DFT results

Task: estimate the evGW0@r²SCAN result for the lithium yttrium sulfide LiYS2 in I41/amd, No. 141.
Answer: calculated largest energy gap near the Fermi level 3.311 eV and calculated HOMO-LUMO energy gap ΔE_HL 3.311 eV

Q: What does GGA-PBEsol give for the titanium niobium germanide TiNb2Ge2 in P4/mbm, No. 127?
A: The ΔE_f is -0.6 eV atom⁻¹.

Q: What does HSE06 hybrid DFT give for Vac_As^× (site 3 of 3) in Al5As5GaP in R3, No. 146 (24-site supercell, all Δμ = 0 relative to the elemental phases) (remark: doubtful: it includes the strain energy of another functional's geometry)?
A: The formation energy is 4.6 eV.

Q: What does HSE06 hybrid DFT give for the (010) face of Sc-Pd-Au compound ScPdAu4 in C2/m, No. 12 (film 8.6 angstroms in thickness)?
A: The calculated band gap E_g is 0.0 eV.

Q: What does HISS give for the titanium manganese oxide TiMnO4 in P2/c, No. 13 (remark: not the ground state)?
A: The calculated band gap E_g is 3.3 eV.

Q: What does PET-OMat-S (machine-learned potential) give for the (010) face of ordered In0.5Al0.5P0.5Sb0.5 in Cc, No. 9 (film 8.5 angstroms in thickness)?
A: The surface energy is 0.5 J m-2.

Task: estimate the HSE06 hybrid DFT result for P_Se in K2SeSnTe in P-1, No. 2 (sublattice concentration 1/6) (remark: doubtful).
Answer: net magnetic moment of the simulation cell (spin only) 0.000 Bohr magnetons and maximum local spin moment 0.000 Bohr magnetons

Q: What does BEEF-vdW give for the (110) face of zirconium vanadium nitride Zr2VN2 in C2/m, No. 12 (film 16.4 angstroms in thickness)?
A: The DOS within ~0.2 eV of E_F is 0.540 states/eV per atom.

Task: estimate the HSE06 hybrid DFT result for the (001) face of barium molybdenum oxide Ba2MoO4 in I4/mmm, No. 139 (film 20.2 angstroms in thickness).
Answer: DOS within ~0.2 eV of E_F 0.327 states/eV per atom

Task: estimate the PET-OMAD-S (machine-learned potential) result for ordered Sr1.75Ca0.25RuGa in R3m, No. 160.
Answer: ΔE_f -0.2 eV atom⁻¹

Q: What does OFR2 give for Lu_Sc in Sc-Ti compound ScTi3 in P63/mmc, No. 194 (sublattice concentration 1/6)?
A: The DOS within ~0.4 eV of E_F is 1.236 states/eV per atom.

Task: estimate the GGA-PBEsol result for Vac_Pt^× (next to 3 Co, 7 Ni and 2 Pt) in Co-Pt-Ni compound Co2Pt3Ni4 in C2/m, No. 12 (simulation box of 36 atoms).
Answer: DOS within ~0.4 eV of E_F 1.254 states/eV per atom, spin polarization near E_F -53.37 %, net magnetic moment of the simulation cell (spin only) 29.53 Bohr magnetons and maximum local spin moment 1.929 Bohr magnetons

Task: estimate the BEEF-vdW result for Sb_Rh in B2 InRh (sublattice concentration 1/16) (remark: doubtful: it includes the strain energy of another functional's geometry).
Answer: substitution energy E_sub 3.0 eV

Task: estimate the MS-PBEl result for CN in Pnnm, No. 58.
Answer: calculated largest energy gap near the Fermi level 4.351 eV and calculated HOMO-LUMO energy gap ΔE_HL 4.351 eV

Task: estimate the r2SCAN meta-GGA result for the (010) surface of PtNiCu6 in C2/m (7.3 Å film).
Answer: surface energy 1.9 J m-2

Q: What does WC give for Vac_Au^× (site 3 of 3) in Mg-Sc-Au-Zn compound Mg2Sc2Au3Zn in P-4m2, No. 115 (simulation box of 32 atoms)?
A: The DOS within ~0.4 eV of E_F is 0.546 states/eV per atom.

Task: estimate the GGA-PBEsol result for the (0001) face of Nb-V-Sn compound Nb4VSn2 in R-3m, No. 166 (film 13.1 angstroms in thickness).
Answer: net magnetization 0.0 μB per atom

In experiments on SSeZr (alloy, P-3m1), the band gap is 1.32 eV (optical absorption).
Q: What does evGW@r²SCAN give for SSeZr in P3m1, No. 156?
A: The calculated largest energy gap near the Fermi level is 1.079 eV and the calculated HOMO-LUMO energy gap ΔE_HL is 1.079 eV.

When AgGaTe2 (I-42d) is measured, the formation enthalpy is -119.6 kJ/mol (298 K, EMF).
Q: What does HSE06 hybrid DFT give for the silver gallium telluride AgGaTe2 in I-42d, No. 122?
A: The ΔE_f is -0.4 eV atom⁻¹.

Task: estimate the r2SCAN meta-GGA result for Vac_Hf^× in HfO8SiSn2 in I-4m2, No. 119 (simulation box of 48 atoms).
Answer: calculated largest energy gap near the Fermi level 2.295 eV and calculated HOMO-LUMO energy gap ΔE_HL 0.000 eV

Task: estimate the r2SCAN meta-GGA result for the Sr-Ca-Ir compound Sr2Ca6Ir in Fm-3m, No. 225.
Answer: lattice parameter along the a axis 11.44 Å

Task: estimate the LAK result for the Yb-Pt compound YbPt5 in P6/mmm, No. 191.
Answer: DOS within ~0.4 eV of E_F 0.587 states/eV per atom

Task: estimate the GGA-PBEsol result for Li substituting for Mg in MgCe2Si2 in P4/mbm (1 in 6) (remark: doubtful: the average over energy may be far from the value at the Fermi level itself, and can even change the other way).
Answer: spin polarization near E_F 41.91 %

Q: What does DFT-LDA give for the (100) surface of CoNi2Cu in I4/mmm (3.5 Å film)?
A: The work function is 5.0 eV.